DFT results

* SrCu2O3 [Cmmm], -3% uniaxial strain along [001]: r²SCAN atomic volume 12.9 Å³ per atom
* HfSn2PtSe8 [P3m1]: r²SCAN+rVV10 electron effective mass 0.41 m_e
* MnFe5PtCo [Amm2]: PBEsol+DMFT computed band gap Eg 0.00 eV
* MnAl4 [I4/m]: BLYP computed band gap Eg 0.00 eV
* Co2Ni3PtSi6 [Pm]: MACE-MPA-0 (machine-learned potential) formation enthalpy -0.46 eV/atom
* PdLi4 [Immm]: AM05 (remark: doubtful: it includes the strain energy of another functional's geometry) formation enthalpy -0.16 eV/atom
* IrRh6Zn [P4/mmm]: r²SCAN atomic volume 13.7 Å³ per atom
* 1T-HfS2 [P-3m1]: GW (G0W0@HSE06) computed direct band gap 3.190 eV
* Heusler TiCo2Al [Fm-3m], +1% uniaxial strain along [001]: WC net magnetic moment μ 0.25 μ_B/atom; vs lab value: unstrained TiCo2Al (Fm-3m): saturation moment per atom = 0.1875 μB (5 K, SQUID magnetometry)
* Ba3Mg6Pt3Ag2Au [Fmm2], +3% biaxial strain in the (010) plane, other dimensions held: HSE computed band gap Eg 0.00 eV
* Sn7Se5Te2 [R-3m], +3.38% shear strain between [0001] and [1-100]: HSE computed band gap Eg 0.00 eV
* post-perovskite MgGeO3 [Cmcm]: HSE formation enthalpy -2.11 eV/atom; vs lab value: MgGeO3 (phase not stated): formation enthalpy = -1208.3 kJ/mol (298 K)
* Tl2SCl4Br2 [I4/mmm]: HLE16 electron effective mass 1.02 m_e
* GaAlSTeSe [P1], -1.5% biaxial strain in the (100) plane, other dimensions held: B3PW91 computed direct band gap 3.208 eV, median ħω of optical transitions 6.450 eV
* ordered TaGa0.75Al0.25 [Pmm2]: GGA-PBEsol bulk modulus 180 GPa
* CoB [I4_1/amd]: MACE-MPA-0 (machine-learned potential) atomic volume 7.9 Å³ per atom; vs lab value: CoB (Pnma): volume = 7.86 Å³/atom (diffraction)